According to DFT-PBE, Zn2SeTe [P3m1] (+1.5% biaxial strain in the (11-20) plane) (remark: without LO-TO splitting) has a maximum zone-center phonon frequency (no LO-TO splitting) of 188 cm^-1.
At the DFT-PBE level, Ta₂SiC [P4/mmm] shows a N(E) within ~0.2 eV of EF of 0.464 states/eV per atom, a Fermi-surface average of vF of 6.703 10⁵ m/s, a G_VRH of 116.3 GPa, a Hill-averaged Young's modulus of 294.9 GPa, an elastic constant C11 of 362.7 GPa and an elastic constant C12 of 196.4 GPa.
According to SCAN, MgCdZn₂Si₂O₈ [C2] (-1.5% biaxial strain in the (010) plane, other dimensions held) has a computed Eg^dir of 3.325 eV.
According to DFT-r2SCAN, ordered InP₀.₅As₀.₅ [P3m1] has a cell volume per atom of 27.1 A^3/atom.
According to MACE-MPA-0 (machine-learned potential), GeS [R3m] has a G_VRH of 20.29 GPa, a Hill-averaged Young's modulus of 53.02 GPa, an elastic constant C11 of 90.15 GPa, an elastic constant C12 of 32.67 GPa, an elastic constant C13 of 37.61 GPa and an elastic constant C33 of 43.60 GPa.
According to DFT-PBE, PtNiSi₂ [Pm] has a cell volume per atom of 13.9 A^3/atom.
At the DFT-r2SCAN level, ordered W₀.₅Mo₀.₅ [Cmmm] (-2% biaxial strain in the (100) plane) (remark: doubtful: it includes the strain energy of another functional's geometry) shows a strain energy of 38.25 meV atom⁻¹.
According to DFT-PBE, Fe₂Co₂PtNi₃ [P4mm] has a cell volume per atom of 11.8 A^3/atom.
At the PBE+D3 level, In5P4As [I-4] shows a me* of 0.03 m_e.
According to DFT-PBEsol, BaGdSi4 [Immm] (-1% biaxial strain in the (010) plane) has a N(E) within ~0.2 eV of EF of 0.498 states/eV per atom, a near-EF spin polarization of -15.52 %, a maximum spin magnetic moment on a single atom of 6.751 Bohr magnetons, a strain energy of 2.101 meV atom⁻¹ and a half-trace of the in-plane stress tensor (compression negative) of -1.494 GPa.
At the DFT-r2SCAN level, W₃GeSi₅ [Fmm2] (at 8 GPa) shows a lattice parameter a of 4.519 Å, a cell parameter along the b axis of 13.55 Å, a c-axis lattice parameter of 7.789 Å, a ρ_calc of 10.64 g/cc, a mean NN distance of 2.570 Å and a shortest Si–X distance (X in the first shell) of 2.556 Å.
At the DFT-PBEsol level, Re₃B [Cmcm] (-0.5% uniaxial strain along [100]) shows a computed band gap of 0.00 eV. When unstrained Re3B (Cmcm) is measured, the band gap is 0 eV (a metal, no gap).
According to DFT-r2SCAN, SnZnSeTe [Pm] (-3% biaxial strain in the (001) plane) has a cell volume per atom of 28.8 A^3/atom.
According to PET-OMat-S (machine-learned potential), MoSiC₂ [P6₃mc] has an enthalpy of formation of 0.28 eV atom⁻¹.
According to vdW-DF-cx, HgCd₃S₃Te [Cm] (remark: doubtful: the gap is so narrow that the bands may be crossed or inverted) has a computed band gap of 0.06 eV.
At the DFT-PBE level, NiAs-type TiAs [P6₃/mmc] (started as NiAs type) shows an elastic constant C13 of 104.0 GPa, an elastic constant C33 of 193.1 GPa, an elastic constant C44 of 113.9 GPa, a structural energy difference relative to the P63/mmc form of 13.95 meV atom⁻¹, a ν (Hill average) of 0.267 and a longitudinal sound velocity vl (polycrystalline) of 5.927 km s⁻¹.
At the DFT-PBEsol level, Hg₆SeTe₅ [P3m1] (+2.4% shear strain between [1-100] and [0001]) shows a mean NN distance of 2.779 Å, a shortest Hg–X distance (X in the first shell) of 2.666 Å and a longest Hg–X distance (X = first-shell neighbor) of 2.834 Å.
At the DFT-HSE06 level, ordered Mg₀.₂₅Zn₀.₇₅Se [P3m1] shows a computed band gap of 2.65 eV.
At the PET-OMat-S (machine-learned potential) level, Co₃Cu [Cmmm] shows a cell volume per atom of 11.1 A^3/atom.
According to HSE06@PBE, LiGaS₂ [P2₁] (+3.6% uniaxial strain along [100]) has a computed Eg^dir of 3.349 eV. Experiment gives LiGaS2 (Pna21) an optical gap of 4.02 eV (at 80 K, from a Tauc plot of absorption, on a single crystal).
According to DFT-PBE, EuAgBi [P6₃/mmc] (+3% biaxial strain in the (0001) plane) (remark: doubtful) has a N(E) within ~0.2 eV of EF of 0.202 states/eV per atom and a near-EF spin polarization of 36.31 %.
According to DFT-PBEsol, In₃PAsSb [Cm] has a lattice parameter a of 14.45 Å, a cell parameter along the b axis of 4.354 Å, a c-axis lattice parameter of 6.157 Å, a ρ_calc of 5.420 g/cc, a mean NN distance of 2.611 Å and a conventional unit-cell parameter β of 115.2 deg.
According to DFT (LDA), Si3C [P3m1] has a N(E) within ~0.4 eV of EF of 0.182 states/eV per atom.
According to MACE-MPA-0+D3(BJ) (machine-learned potential), Sr₂HfTiO₆ [Amm2] (-1.6% biaxial strain in the (001) plane) has a strain energy of 7.000 meV atom⁻¹ and a half-trace of the in-plane stress tensor (compression negative) of -5.452 GPa.
According to RPBE, a nanosheet of HfSe₂ has an EA of 4.92 eV.
According to SevenNet-l3i5 (machine-learned potential), ZrWN₂ [P-6] has a K0 of 266 GPa.
According to PET-MAD-S 1.6 (machine-learned potential), ordered Si₀.₅Ge₀.₅O₂ [I4₁md] (-2% uniaxial strain along [001]) has a cell volume per atom of 8.5 A^3/atom.
According to DFT-PBE, RuPd2NiSi4 [Pm] (-1.2% uniaxial strain along [100]) has a computed band gap of 0.00 eV.
At the SevenNet-0 (machine-learned potential) level, BaFeCO₂ [P4/mmm] shows a wavenumber of the lowest-lying optical phonon at the Brillouin zone centre (negative if imaginary) of -253.3 cm^-1.
According to GFN1-xTB (tight binding), ordered MoS₀.₅Se₁.₅ [P-6m2] (+1.5% biaxial strain in the (0001) plane, other dimensions held) (remark: doubtful: it relaxed to a cell whose proportions differ from the given one's by over 8%) has a strain energy of 4.368 meV atom⁻¹ and a half-trace of the in-plane stress tensor (compression negative) of 2.311 GPa.
According to DFT-r2SCAN, Sr₂NbWO₆ [P4/m] has a cell volume per atom of 12.9 A^3/atom.
According to DFT (LDA), ScB₅P₆ [Amm2] (remark: doubtful: it includes the strain energy of another functional's geometry) has an enthalpy of formation of 0.23 eV atom⁻¹.